Calculated properties

InGaAl2P2Sb2 in P2
functional: LDA
average volume per atom: 25.0 Å^3/atom

Al2In4NSbAs4 in #6, uniaxial strain ε = +1% along [100]
functional: HSE06
average volume per atom: 25.1 Å^3/atom

GaAlIn4N6 in #6, uniaxial strain ε = +1% along [100]
functional: r2SCAN
average volume per atom: 13.9 Å^3/atom

SiO2 in C2
functional: PBEsol
average volume per atom: 15.4 Å^3/atom
measured: SiO2 (P3221): volume = 12.55 Å³/atom (diffraction)

AlAgSc in #187
functional: AM05
average volume per atom: 18.4 Å^3/atom

Fe2Pd3Zn in P4/mmm
functional: LDA
average volume per atom: 13.0 Å^3/atom

Pt10RhIr in #139, at a pressure of 3 GPa
functional: HSEsol
average volume per atom: 14.4 Å^3/atom

MgGePAs in #24
functional: LDA
average volume per atom: 22.7 Å^3/atom

Ca4Sr2TeSe5 in #5
functional: SevenNet-l3i5+D3(BJ) (machine-learned potential)
average volume per atom: 27.9 Å^3/atom

hexagonal cadmium(II) sulfide, uniaxial strain ε = +1.5% along [1-100]
functional: PBEsol
average volume per atom: 24.9 Å^3/atom
measured: unstrained CdS (P63mc): volume = 25.12 Å³/atom (diffraction)

AsAt3 in #148
functional: PET-MAD-S 1.6+D3(BJ) (machine-learned potential)
average volume per atom: 42.4 Å^3/atom

ZnHgSe2 in #8, at a pressure of 1 GPa
functional: WC
average volume per atom: 25.8 Å^3/atom

AlGaLa in #187
functional: LDA
average volume per atom: 23.2 Å^3/atom

AlGaNP in #160
functional: BLYP+D3(BJ)
average volume per atom: 15.9 Å^3/atom

Nb2VCN2 in #38
functional: PET-OMat-S (machine-learned potential)
average volume per atom: 10.5 Å^3/atom

Ga5PAs4 in I-4
functional: r2SCAN+SOC
average volume per atom: 22.2 Å^3/atom

Cs2SrMgI2Br4 in I4/mmm
functional: r2SCAN
average volume per atom: 39.5 Å^3/atom

Ag2TiSb in #123
functional: MS-B86bl
average volume per atom: 18.3 Å^3/atom

CuSiSO2 in #26, at a pressure of 1 GPa
functional: HSE06+D3(BJ)
remark: doubtful
average volume per atom: 13.4 Å^3/atom

Ac2O3 in P-3m1, at 4 GPa
functional: PET-OMat-S+D3(BJ) (machine-learned potential)
average volume per atom: 16.7 Å^3/atom
measured: Ac2O3 (P-3m1) at ambient pressure: volume = 18.16 Å³/atom (diffraction)

Nb4C2SeSTe2 in #8, biaxial ε_∥ = +1%, (100) plane
functional: rVV10
average volume per atom: 18.9 Å^3/atom

Ta2NiS6 in #136
functional: HSE06
average volume per atom: 19.3 Å^3/atom

CsKMg2As2 in P4mm
functional: LDA
average volume per atom: 27.4 Å^3/atom

SrMgC2O6 in R-3
functional: OFR2
average volume per atom: 11.4 Å^3/atom

Sn5GeSi4C2 in Cm
functional: HSE06
average volume per atom: 21.6 Å^3/atom

InAcTe2 in #11
functional: MACE-MPA-0+D3(BJ) (machine-learned potential)
average volume per atom: 32.1 Å^3/atom

WTiSiGe3 in C2
functional: HSE06
average volume per atom: 15.0 Å^3/atom

PbSrO2 in #26
functional: r2SCAN+rVV10
average volume per atom: 17.4 Å^3/atom

BiSn6Au3Sb2 in #12
functional: HSE06
average volume per atom: 26.0 Å^3/atom

SrN3Cl in #11
functional: r2SCAN
average volume per atom: 17.0 Å^3/atom

AlNi2Mo in #123
functional: MACE-MPA-0 (machine-learned potential)
average volume per atom: 12.5 Å^3/atom

Be2Si2PBi3 in #5
functional: r2SCAN
average volume per atom: 24.1 Å^3/atom